DFT results

Calculations on Ga2STe2 (Imm2) (+0.75% biaxial strain in the (100) plane) with GGA-PBEsol yield a cell volume per atom of 28.3 A^3/atom.

Calculations on Co₄P₄SSe₃ (R3, no. 146) ((112̄0) biaxial strain, ε_∥ = +3%, ε_⊥ = 0) with HSE yield a ⟨d_NN⟩ of 2.267 Å, a smallest first-neighbour distance of selenium of 2.277 Å and a largest Se–ligand distance in the first coordination shell of 2.423 Å.

Calculations on Hf3VN (C2/m) with PET-OMAD-S (machine-learned potential) yield an E_f of -0.66 eV atom⁻¹.

Calculations on Ge₂N₈Si₃Zr (Cc, no. 9) with GW (G0W0 from PBEsol) yield a computed energy gap of 4.41 eV.

Calculations on Br₈C₁₀N₂ (P2₁/c, no. 14) (external pressure of 1 GPa) with r2SCAN+D3(BJ)-ATM (remark: doubtful) yield a hole effective mass (harmonic mean over directions) of 3.063 m_0.

With r²SCAN, we obtain for Cu₅Pb (C2/m, no. 12) a density of 10.29 g cm⁻³, a ⟨d_NN⟩ of 2.543 Å, an a of 8.376 Å, a unit-cell edge length b of 3.578 Å, a c lattice constant of 5.918 Å and a β angle of the conventional unit cell of 107.1 deg.

Calculations on Co₂GeMg (P4/mmm, no. 123) with PBEsol+SOC yield a mean density of states in a window of roughly ±0.2 eV centred on E_F of 0.505 states/eV per atom and a maximum on-site orbital magnetic moment (absolute value) of 0.001 μ_B.

Calculations on AlCo₃Ga₂ (I4/mmm, no. 139) (ordered, space group I4/mmm, 67% unlike pairs) with SevenNet-0 (machine-learned potential) yield an E_f of -0.42 eV atom⁻¹.

With rev-vdW-DF2, we obtain for Nb₂Re₂Se₅Te₃ (P3m1, no. 156) a magnetic moment per atom of 0.03 μ_B/atom.

Calculations on β-Mg₂O₇V₂ with HSE yield an a of 4.914 Å, a unit-cell edge length b of 5.427 Å, a c lattice constant of 10.67 Å, a density of 3.259 g cm⁻³, a ⟨d_NN⟩ of 1.744 Å and a smallest first-neighbour distance of oxygen of 1.615 Å. In the lab, it shows a = 4.928, b = 5.416, c = 10.67 Å (powder X-ray diffraction, on the paper's own axes) and a density of 3.1 g/cm³ (triclinic, observed density).

Calculations on BiGaNa (C2/m, no. 12) with r²SCAN yield a cell volume per atom of 29.0 A^3/atom.

Calculations on LiO₆Pb₂Ti (R3, no. 146) (-3% [11̄00] uniaxial strain) with SevenNet-0 (machine-learned potential) yield a cell volume per atom of 12.8 A^3/atom.